Simulation summary

Formula	Symmetry	System	Theory	Remark	E_vac − E_VBM [eV]	measured
NaScGe2O6 pyroxene	-	(001) face, film 10.7 angstroms in thickness	BEEF-vdW	-	6.10	-
tetragonal CsNaTe	P4/nmm, #129	(100) face, film 5.2 angstroms in thickness	MVS	-	3.19	-
orthorhombic ordered Cd0.5Zn0.5O	Pna21, #33	(010) face, film 13.7 angstroms in thickness	r2SCAN	-	5.96	-
orthorhombic C2N2H5Cl	Cmc21, #36	two-dimensional crystal, 2-layer slab	rVV10	doubtful	7.35	-
chalcopyrite AgGaS2	I-42d	(110) surface, 16.0 Å film	PBEsol	-	5.89	-
tetragonal CsRbBr2F2	I4mm, #107	(100) face, film 6.2 angstroms in thickness	HSEsol+SOC	-	5.33	-
tetragonal Cs2MgI4	I4/mmm, #139	(100) face, film 14.5 angstroms in thickness	r2SCAN	-	5.38	-
SnSe	I4/mmm	(110) surface, 6.0 Å film	PBEsol	-	4.17	SnSe (orthorhombic (GeS-type, Pnma)): ionisation energy = 4.92 eV ((100) face, XPS secondary cut-off)